Calculated properties

Mo3Cr2 [P4/mmm]
functional: PBEsol
lattice constant a: 3.013 Å
c lattice constant: 15.07 Å
calculated density: 9.512 g/cm³
mean nearest-neighbor separation: 2.602 Å

Fr2AsOF5 [No. 107]
functional: HSE06
lattice constant a: 6.450 Å
c lattice constant: 9.810 Å
calculated density: 5.142 g/cm³
mean nearest-neighbor separation: 2.100 Å
minimum distance from O to its nearest neighbors: 1.655 Å
largest O–ligand distance in the first coordination shell: 1.655 Å

Ti2Si5C7 [No. 160], biaxial ε∥ = -0.75%, (0001) plane
functional: r²SCAN
lattice constant a: 3.118 Å
c lattice constant: 54.77 Å
calculated density: 3.459 g/cm³
mean nearest-neighbor separation: 1.902 Å
minimum distance from Ti to its nearest neighbors: 1.967 Å
largest Ti–ligand distance in the first coordination shell: 2.083 Å

Fe3B [Pnma], +2% biaxial strain in the (010) plane
functional: PBEsol
lattice constant a: 5.350 Å
lattice parameter b: 6.436 Å
c lattice constant: 4.406 Å
calculated density: 7.808 g/cm³
mean nearest-neighbor separation: 2.064 Å
minimum distance from Fe to its nearest neighbors: 2.046 Å
experiment: Fe3B (Pnma): a = 5.43, b = 6.66, c = 4.45 Å (polycrystal, X-ray and electron diffraction, on the paper's own axes); unstrained Fe3B (tetragonal, I-4): density = 7.3 g/cm³ (theoretical density)

CaLu2O4 [No. 227]
functional: r²SCAN
lattice constant a: 9.456 Å
calculated density: 7.133 g/cm³
mean nearest-neighbor separation: 2.246 Å
experiment: CaLu2O4 (CaFe2O4 type, Pnma): density = 8.09 g/cm³ (single crystal, X-ray diffraction)

ordered MgS0.6Te0.4 [No. 71]
functional: r²SCAN
lattice constant a: 3.866 Å
lattice parameter b: 5.547 Å
c lattice constant: 19.64 Å
calculated density: 3.730 g/cm³
mean nearest-neighbor separation: 2.657 Å

BiSe2 [C2/m], -0.75% biaxial strain in the (001) plane
functional: r2SCAN+D3(BJ)
lattice constant a: 16.61 Å
lattice parameter b: 4.131 Å
c lattice constant: 12.10 Å
calculated density: 7.364 g/cm³
mean nearest-neighbor separation: 2.606 Å
minimum distance from Se to its nearest neighbors: 2.350 Å

C7H5NO5 [No. 2], biaxial ε∥ = -1.6%, (100) plane
functional: HSE06+D3
lattice constant a: 5.179 Å
lattice parameter b: 8.655 Å
c lattice constant: 9.146 Å
calculated density: 1.728 g/cm³
mean nearest-neighbor separation: 1.151 Å
minimum distance from C to its nearest neighbors: 1.078 Å
experiment: C7H5NO5 (P-1): a = 5.123, b = 8.776, c = 9.268 Å (120 K, X-ray diffraction, on the paper's own axes)

M'-type LuTaO4, biaxial ε∥ = -2%, (100) plane
functional: r²SCAN
lattice constant a: 5.127 Å
lattice parameter b: 5.314 Å
c lattice constant: 5.146 Å
calculated density: 9.997 g/cm³
mean nearest-neighbor separation: 1.965 Å
minimum distance from Lu to its nearest neighbors: 2.241 Å
experiment: LuTaO4 (M'-type fergusonite, P2/a, P2/c): a = 5.237, b = 5.424, c = 5.058 Å (ceramic, P2/a setting, powder XRD, on the paper's own axes); unstrained LuTaO4 (phase not stated): density = 9.75 g/cm³

Ba2Mn2Rh2As3P [C2]
functional: r²SCAN
lattice constant a: 5.707 Å
lattice parameter b: 12.54 Å
c lattice constant: 5.711 Å
calculated density: 6.877 g/cm³
mean nearest-neighbor separation: 2.528 Å
β angle of the conventional unit cell: 90.28 deg

YbFCl [No. 129]
functional: HSE06
remark: doubtful: two programs disagree under PBEsol
lattice constant a: 3.768 Å
c lattice constant: 6.843 Å
calculated density: 7.778 g/cm³
mean nearest-neighbor separation: 2.483 Å
minimum distance from F to its nearest neighbors: 2.281 Å
largest F–ligand distance in the first coordination shell: 2.281 Å
experiment: a = 3.94, c = 6.825 Å (PbFCl type (matlockite))

Sr2Ni2SnSi3 [No. 8], [100] axis strained uniaxially by -0.75%
functional: r²SCAN
lattice constant a: 8.765 Å
lattice parameter b: 8.344 Å
c lattice constant: 8.875 Å
calculated density: 5.233 g/cm³
mean nearest-neighbor separation: 2.572 Å
minimum distance from Sr to its nearest neighbors: 3.125 Å